Calculations on wolframite-type manganese molybdate with r²SCAN yield a formation energy of -2.16 eV per atom. In experiments on MnMoO4 (C2/m), the formation enthalpy is -1190 kJ/mol, or -2.06 eV/atom (298 K, thermochemical tables).
With r²SCAN with the coupling to phonons, we obtain for tetragonal CaZr<sub>2</sub>Pd<sub>9</sub> (P4/mmm) a Sommerfeld coefficient γ in r2SCAN, with any correction for spin-orbit coupling of 8.34 mJ/(mol K²).
Calculations on tetragonal SrCuF<sub>4</sub> (I4/mcm) with r²SCAN+U yield a volume of 14.1 Å³ per atom. In the lab, it shows a volume of 14.16 Å³/atom (diffraction).
With r²SCAN, we obtain for monoclinic Mg<sub>2</sub>PtSi<sub>2</sub> (C2/m) a root-mean-square Fermi velocity of 7.37 10⁵ m/s, a plasma frequency along a of 3.60 eV, a plasma frequency along b of 5.65 eV and a plasma frequency along c of 3.52 eV.
With Monte Carlo on r²SCAN's valleys, we obtain for monoclinic MgCd<sub>2</sub>Te<sub>3</sub> (Cc) (bands: r2scan, direction: fastest, kelvin: 300, field: 100, length: 50) a maximum drift velocity of electrons of 1.38 10⁷ cm/s, a field at which electrons reach 90% of their maximum velocity of 19 kV/cm, a field at the electrons' peak velocity of 24 kV/cm, a fall of the electrons' velocity between the field of its maximum and twice that field of 33 %, a drift velocity of electrons at 100 kV/cm of 0.63 10⁷ cm/s and a mean energy of electrons at 100 kV/cm of 0.855 eV.
With GGA-PBEsol, we obtain for Sc4Os7Ge6 (Im-3m) a volume of 15.6 Å³ per atom.
With HSE, we obtain for corundum-type Mg4Ta2O9 (P-3c1) a calculated least direct gap of 5.97 eV.
Calculations on trigonal barium antimonate (P-31m) with PBE0, of the electrons alone, at long wavelengths yield a birefringence of 0.125 and a refractive index of 1.761.
Calculations on Sr2RhHfO6 (strontium rhodium hafnium oxide) (P21/c) with r²SCAN yield a magnetic moment of 0.10 μB per atom.
With Boltzmann equation in r²SCAN, we obtain for orthorhombic Mg<sub>7</sub>SiN<sub>6</sub> (Ibam) a share of the lattice thermal conductivity that is tunnelling between modes at 300 K by the Boltzmann equation in r2SCAN of 10.53 %, a ratio of the best direction's lattice thermal conductivity to the worst's at 300 K by the Boltzmann equation in r2SCAN of 1.24, a lattice thermal conductivity in its worst direction at 300 K by the Boltzmann equation in r2SCAN of 7.31 W/(m K), a mean width of the phonons, as a share of their frequency, at 300 K by the Boltzmann equation in r2SCAN of 1.90 %, a mean lattice thermal conductivity at 300 K by the Boltzmann equation in r2SCAN of 8.45 W/(m K) and a mean lattice thermal conductivity in r2SCAN at 300 K in grains of 20 nm of 3.58 W/(m K).
With r²SCAN, we obtain for orthorhombic Mg<sub>2</sub>TeO<sub>5</sub> (Cmcm) a bulk modulus of 132 GPa.
With Boltzmann transport in two models of scattering (r²SCAN's bands fitted to HSE06's, with spin-orbit coupling), we obtain for orthorhombic Sr<sub>2</sub>Sn (Pnma) (temperature: 900, bands: hse06, doping: 20) a two-signed Seebeck coefficient at 900 K of 10 μV/K.
With r²SCAN, we obtain for the (113) surface of TaMnPd6 (P4/mmm) a surface energy of 1.89 J/m².
Calculations on HgBiAs (P3m1) with r²SCAN+rVV10 yield a volume of 27.4 Å³ per atom.
With r²SCAN, we obtain for tetragonal CuCd<sub>2</sub>GaTe<sub>4</sub> (I-42m) a density of 5.79 g/cm³, an energy above competing phases of 25 meV/atom and a cohesive energy of 2.68 eV/atom.
Calculations on CdBeSe2 (I-42d) with an optimally tuned hybrid with spin-orbit coupling yield a calculated band gap of 3.23 eV.
With r²SCAN+U, we obtain for inverse spinel NFO (Imma) (gap: HSE06, wavelength: 589, thickness: 500) a calculated Kane energy of the transition across the least direct gap of 0.54 eV.
With r²SCAN, from the Fermi surface, we obtain for monoclinic Sc<sub>3</sub>Te<sub>2</sub>S<sub>2</sub> (C2/m) a mean plasma frequency of 2.77 eV.
With r²SCAN, we obtain for the (20-21) surface of MoIr3 (P63/mmc) a surface energy of 3.09 J/m².
Calculations on C14 Ta<sub>2</sub>Ni<sub>3</sub>Si (wavelength: 633, thickness: 10) with PBEsol, for the best-conducting or the mean polarisation (remark: above a zero of ε1 at 1.76 eV that is too damped to count) yield an energy of the lowest plasmon for the best-conducting or the mean polarisation of 7.75 eV.
Calculations on monoclinic Na<sub>3</sub>BiMg<sub>2</sub>O<sub>6</sub> (C2/m) with r²SCAN+rVV10 yield a magnetic moment of 0.00 μB per atom.
Calculations on Nd6TbTe8 (Fm-3m) with r²SCAN yield a volume of 33.9 Å³ per atom.
Calculations on rock-salt strontium polonide with HSE yield a formation energy of -1.72 eV per atom.
Calculations on orthorhombic SrNb<sub>8</sub>O<sub>14</sub> (Pbam) with r²SCAN yield a volume of 12.3 Å³ per atom. In experiments on SrNb8O14 (Pbam), the volume is 12.34 Å³/atom (diffraction).
With r²SCAN, we obtain for TbCo4B (P6/mmm) (remark: 4f moments left out; the magnetic order is undecided) a magnetic moment of 0.74 μB per atom. Measurements on TbCo4B (P6/mmm) find a saturation moment per atom of 0.862 μB.
Calculations on HgMoO4 (C2/c) with r²SCAN yield a formation energy of -1.58 eV per atom.
Calculations on Sr3AsP2 (P-62m) with r²SCAN yield a lattice thermal conductivity in its best direction at 300 K by the Boltzmann equation in r2SCAN of 3.79 W/(m K).
With r²SCAN, we obtain for tetragonal Zn<sub>2</sub>SbI (I-42d) a formation energy of -0.28 eV per atom.
With r²SCAN, we obtain for tetragonal CaLaSi<sub>4</sub> (I-4m2) a formation energy of -0.57 eV per atom.
Calculations on the (21-30) surface plane of hexagonal HfZn<sub>3</sub> (P6<sub>3</sub>/mmc) with r²SCAN+rVV10 yield a surface energy of 1.75 J/m².
With r²SCAN, we obtain for the (131) surface plane of orthorhombic Hf<sub>2</sub>CuGe<sub>4</sub> (Cmcm) a surface energy of 1.50 J/m².
With r²SCAN, we obtain for hexagonal calcium zinc oxysulfide (P6<sub>3</sub>mc) a magnetic moment of 0.00 μB per atom.